HSE gives GaAgRbF₆ in No. 5 a theoretical energy band gap of 0.00 eV. HSE predicts that the (010) surface of PtNiGe2 in P21/m (9.0 Å film) has a theoretical energy band gap of 0.00 eV. HSE predicts that perovskite InBiO₃ in No. 33 has a theoretical energy band gap of 4.17 eV. HISS predicts that a (101) slab of Sn₂Ni₄Sr (about 8 Å thick, with Pt for the outermost Ni) has a theoretical energy band gap of 0.00 eV. r²SCAN gives Sn₆S₂SeTe₃(0 1 0) surface in No. 12 (19.3 Å film) a theoretical energy band gap of 0.00 eV. r²SCAN gives GaHf₂Si₂ in No. 12 a theoretical energy band gap of 0.00 eV. HSE gives the (110) surface of Ti3Fe2Pd in P4/mmm (8.1 Å film) a theoretical energy band gap of 0.00 eV. PBEsol+DMFT gives Ir₄Cr(0 0 1) surface in No. 87 (5.7 Å film) a theoretical energy band gap of 0.00 eV. HSE gives ThNa₂K₂O₄(0 0 1) surface in No. 12 (21.3 Å film) a theoretical energy band gap of 2.65 eV. HISS predicts that Sn₄NiPd(1 0 1) surface in No. 123 (7.3 Å film) has a theoretical energy band gap of 0.00 eV. BEEF-vdW predicts that IrSr₂O₃(1 0 0) surface in No. 71 (3.6 Å film) has a theoretical energy band gap of 0.00 eV. GGA-PBEsol predicts that the (101) surface of Ba3Sr4 in I4/mmm (14.2 Å film) has a theoretical energy band gap of 0.00 eV. DFT-LDA predicts that Ga₂Te₅ in No. 87 has a theoretical energy band gap of 0.88 eV. Experiment gives Ga2Te5 (I4/m) a smallest direct gap of 1.36 eV (film, optical absorption corrected for scattering). GGA-PBEsol gives Cu₅Pt₆Sb(0 0 1) surface in No. 71 (11.9 Å film) a theoretical energy band gap of 0.00 eV. GGA-PBEsol gives FeIrGa in P-62m a theoretical energy band gap of 0.00 eV. r2SCAN+rVV10 gives Ni5In3Sn2 in Cmcm a theoretical energy band gap of 0.00 eV. HISS predicts that MoZnN₂(112̄0) surface in No. 194 (4.3 Å film) has a theoretical energy band gap of 0.93 eV. HSE gives Ra₂TeF₂(1 0 0) surface in No. 139 (8.9 Å film) a theoretical energy band gap of 1.13 eV. HSE03 predicts that a (112̄0) slab of ZnBeS₂ (about 7 Å thick ({110} on the underlying cubic axes), with Se for the outermost S) has a theoretical energy band gap of 3.83 eV. HSE predicts that SrB₂PbS₆ in No. 2 has a theoretical energy band gap of 1.16 eV. r2SCAN+D4 gives RbCsAs₃ in No. 69 a theoretical energy band gap of 0.64 eV. GGA-PBEsol gives a (010) slab of Pt₅Cr (about 12 Å thick, with Au for the outermost Pt) a theoretical energy band gap of 0.00 eV. HSE predicts that In₅Ir₂Ba(0 1 0) surface in No. 71 (11.8 Å film) has a theoretical energy band gap of 0.00 eV. HSE12s predicts that InNi₂PdSb(112̄0) surface in No. 156 (6.3 Å film) has a theoretical energy band gap of 0.00 eV.